DFT results

crystal	symmetry	theory	remark	formation energy [eV/atom]	observed
rhombohedral La1 P2 Ti1	R-3m	DFT (LDA)	doubtful: it includes the strain energy of another functional's geometry	-1.29	-
monoclinic Se4 Sn2 Te2 V1	C2/m	DFT (LDA)	not the ground state; doubtful: it includes the strain energy of another functional's geometry	-0.29	-
Mg2ScPb	P4/mmm	PET-OMAD-S (machine-learned potential)	-	-0.28	-
tetragonal Ge2 La1 Pd1 Zn1	I-4m2	SCAN+rVV10	doubtful: it includes the strain energy of another functional's geometry	-0.83	-
SnSi3O8	P-4	DFT-PBEsol	-	-2.45	-
AgTlTe	P-6m2	WC	doubtful: it includes the strain energy of another functional's geometry	-0.06	AgTlTe (Pnma): formation enthalpy = -62.8 kJ/mol (298 K, EMF)
monoclinic Na2 S3 Se1 Sn1 Zr1	Pm	DFT-r2SCAN	-	-1.34	-
monoclinic Al4 Sc3 Sn4 Y1	Cm	DFT (LDA)	doubtful: it includes the strain energy of another functional's geometry	-0.47	-
triclinic Cl5 Ga1 H2	P1	PET-OMAD-S+D3(BJ) (machine-learned potential)	-	-0.90	-
orthorhombic As1 Nb2 P2 Ta1	Imm2	DFT (LDA)	doubtful: it includes the strain energy of another functional's geometry	-0.93	-
hexagonal In1 Lu2	P63/mmc	DFT-HSE06	-	-0.42	-
monoclinic Cd2 Hg1 Mg1 Te4	Cm	PET-OMat-S (machine-learned potential)	-	-0.49	-